Computed values

| crystal | symmetry | experiment | functional | volume [Å³/atom] |
|---|---|---|---|---|
| Ag$_{9}$Pd$_{4}$Ca$_{11}$ | Cmmm, no. 65 | - | r2SCAN | 24 |
| Co5Zn2AlB2 | P4/mbm | - | r2SCAN | 10 |
| Cu$_{2}$Rb$_{3}$Br$_{5}$Cl$_{2}$ | I4/mmm, no. 139 | - | r2SCAN+rVV10 | 28 |
| Cs2GdYTe4 | P-3m1 | - | r2SCAN+rVV10 | 39 |
| Ga$_{3}$Zn$_{2}$Sc | Cmmm, no. 65 | - | r2SCAN | 16 |
| RhNi$_{3}$Zr$_{2}$Si$_{4}$ | P$\bar{4}$m2, no. 115 | - | r2SCAN | 14 |
| BaBeO2 | P3121 | - | r2SCAN | 14 |
| Th$_{2}$K$_{3}$RbTe$_{6}$ | C2/m, no. 12 | - | r2SCAN+rVV10 | 40 |
| PuAg$_{2}$Ba$_{3}$O$_{9}$ | P$\bar{3}$m1, no. 164 | - | r2SCAN | 15 |
| langbeinite-type Be$_{3}$Mg$_{2}$K$_{2}$F$_{12}$ | - | volume = 12.67 Å³/atom (diffraction) | r2SCAN | 13 |
| GaIn$_{5}$La$_{2}$ | Amm2, no. 38 | - | r2SCAN | 26 |
| PdTaZr$_{2}$ | P4/mmm, no. 123 | - | r2SCAN | 19 |
| MgAu2Zn6 | C2/m | - | r2SCAN | 16 |
| Al$_{11}$RuMg | C2/m, no. 12 | - | r2SCAN | 16 |
| Ta4NbW | P4/mmm | - | r2SCAN | 18 |
| Ag$_{8}$Mg$_{2}$Sb | C2/m, no. 12 | - | r2SCAN | 18 |